First-principles data

With PBE+D3(BJ), we obtain for wurtzite MgTe a theoretical bandgap energy of 2.62 eV. Measurements on it find a band gap of 3.49 eV (β, wurtzite, direct).
Calculations on the (100) surface plane of Ta2NbAl9 (C2/m, no. 12) (13.6-Å-thick slab) with DFT (PBE) yield a theoretical bandgap energy of 0.00 eV.
With DFT-LDA, we obtain for a two-dimensional (2D) nanosheet of beta-MgCl2 (P-3m1, no. 164) (2 layers thick) a theoretical bandgap energy of 5.42 eV. In experiments on bulk MgCl2 (R-3m), the band gap is 7.5 eV (estimated from Cl K X-ray emission and absorption spectra).
With r2SCAN meta-GGA, we obtain for the (110) surface plane of zincblende CuI (19.0-Å-thick slab) a theoretical bandgap energy of 1.87 eV. In experiments on bulk CuI (F-43m), the band gap is 3.0 eV (approximate).
Calculations on ordered InSe0.5S0.5 (Cm, no. 8) with HSE06@PBE yield a theoretical bandgap energy of 1.16 eV.
Calculations on the (010) surface plane of TaFeP (Pnma, no. 62) (3.5-Å-thick slab) with DFT-LDA (remark: doubtful) yield a theoretical bandgap energy of 0.00 eV.
Calculations on the (110) surface of cubic K2SiF6 (Fm-3m) (5.7 Å film) with r2SCAN meta-GGA yield a theoretical bandgap energy of 7.91 eV. In the lab, bulk K2SiF6 (Fm-3m) shows an optical gap of 9.6 eV (powder, 7.3 K, exciton peak in synchrotron VUV luminescence excitation spectrum).
Calculations on ordered Mg0.5Cd0.5F2 (P4/mmm, no. 123) with DFT-LDA yield a theoretical bandgap energy of 3.67 eV.
With HSE06@PBE, we obtain for the (010) surface plane of MgPbS2 (Pmmn, no. 59) (17.1-Å-thick slab) a theoretical bandgap energy of 2.08 eV.
With HSE06@PBE, we obtain for RbAlHf2O6 (P4/mmm, no. 123) a theoretical bandgap energy of 3.98 eV.
With HSE06@PBE, we obtain for the (010) surface plane of β-NaFeO2-type MgSiN2 (16.2-Å-thick slab) a theoretical bandgap energy of 4.27 eV. When bulk MgSiN2 (Pna21) is measured, the band gap is 5.6 eV (X-ray emission and absorption).
Calculations on GaAs with HSEsol yield a theoretical bandgap energy of 1.19 eV. In the lab, it shows a band gap of 1.42 eV (sphalerite, 298 K).